Calculated properties

DFT-LDA predicts that a silicon atom occupying an aluminum lattice site (site 1 of 2) in rhombohedral Al4C3 (1 out of 16) has a calculated maximum gap around the Fermi energy of 1.467 eV and a calculated E_LUMO − E_HOMO of 0.000 eV. In experiments on undoped Al4C3 (R-3m), the band gap is 2.3 eV (single crystal, optical absorption).

DFT (PBEsol) predicts that WSiC2 [R3m] has a Debye temperature derived from elastic moduli of 540.2 K.

PBE+D3(BJ) predicts that a nanosheet of portlandite (CaH2O2) (2 monolayers) has an E_vac − E_CBM of 1.2 eV.

rSCAN predicts that the (10-10) face of 2H-AlN (film 13.5 angstroms in thickness) (remark: doubtful: it includes the strain energy of another functional's geometry) has a surface formation energy of 2.4 J m-2.

SevenNet-l3i5 (machine-learned potential) predicts that a neutral vacancy on the oxygen sublattice (4-fold site) in hexagonal indium aluminum oxide (InAlO3) [No. 194] (30-atom host supercell, chemical potentials taken from the elemental phases) has a formation energy of 4.6 eV.

rVV10 predicts that a sheet of MnFeCl4 [C2/m] (1 layer) has an energy of cleavage of 0.3 J m-2.

hybrid DFT (HSE06) predicts that monoclinic cadmium zinc selenide (Cd3ZnSe4) [No. 7] has a calculated band-gap energy of 1.7 eV.

HSE06@PBE gives the (100) face of tetragonal O4SiZr [No. 119] (film 9.3 angstroms in thickness) a valence band maximum below the vacuum level of 6.6 eV.

PET-OMat-S (machine-learned potential) predicts that the (11-20) face of trigonal Ni-Zn-Sn compound NiZnSn2 [No. 164] (film 6.2 angstroms in thickness) has a surface formation energy of 0.8 J m-2.

MACE-MPA-0 (machine-learned potential) predicts that InAlCO [P3m1] has a stiffness matrix element C44 of 37.16 GPa.

DFT-LDA predicts that a nitrogen atom occupying a silicon lattice site in cubic C5Si3 [No. 215] (1 out of 12) (remark: doubtful) has a net spin magnetic moment per cell of 0.002 Bohr magnetons and a maximum atom-resolved spin moment of 0.000 Bohr magnetons.

DFT (PBE) predicts that the (110) face of B2 AuMg [No. 221] (film 4.6 angstroms in thickness) (remark: doubtful: it includes the strain energy of another functional's geometry) has a surface formation energy of 0.8 J m-2.